Calculated properties

When YbMg<sub>2</sub>Bi<sub>2</sub> (P-3m1, No. 164) (+2.4% (0001) biaxial strain) is calculated with PBE (remark: doubtful: the gap is so narrow that the bands may be crossed or inverted; 4f levels left out), the calculated band gap is 0.08 eV. Experimentally, unstrained YbMg2Bi2 (P-3m1) has a band gap of 0.3 eV (powder, thermal gap from Arrhenius fit of intrinsic resistivity).
When WMo<sub>3</sub>S<sub>4</sub>Se<sub>4</sub> (P3m1, No. 156) (-2% (0001) biaxial strain) is calculated with PBE+D3(BJ), the mean electron effective mass is 0.51 electron masses.
We ran PBE+U on MgAg<sub>2</sub>FeF<sub>7</sub> (Ima2, No. 46) and found that its volume is 13.8 Å³ per atom.
We ran PBE+D3(BJ) on Ag<sub>2</sub>PNS<sub>4</sub> (Cm, No. 8) and found that its formation energy is 0.17 eV per atom.
We ran MACE-MPA-0 (machine-learned potential) on TiTaSi<sub>2</sub> (Pmm2, No. 25) and found that its lowest optical phonon at the zone centre (negative if imaginary) is 44.57 cm⁻¹.
We ran TPSS on TaVSe<sub>5</sub> (I4mm, No. 107) (P = 6 GPa) and found that its density of states within about 0.2 eV of the Fermi level is 0.562 states/eV per atom and its largest spin moment on one atom is 0.000 μB.
When TaNbO5 (Pmn21) is calculated with LDA, the formation energy is -3.15 eV per atom.
When Pb<sub>3</sub>C<sub>2</sub>Ge (P3m1, No. 156) is calculated with PBEsol, the density of states within about 0.4 eV of the Fermi level is 0.245 states/eV per atom.